Calculated properties

YTaO4 [I41/amd] by vdW-DF-C09 → calculated VBM–CBM gap 4.38 eV [lab value: YTaO4 (P2/c): optical gap = 5.1 eV (at an unstated temperature, from absorption and luminescence, on a powder)]
Ga2Se2Te [Immm], constrained to the Sc2Se2Te lattice by r2SCAN+SOC → calculated VBM–CBM gap 0.00 eV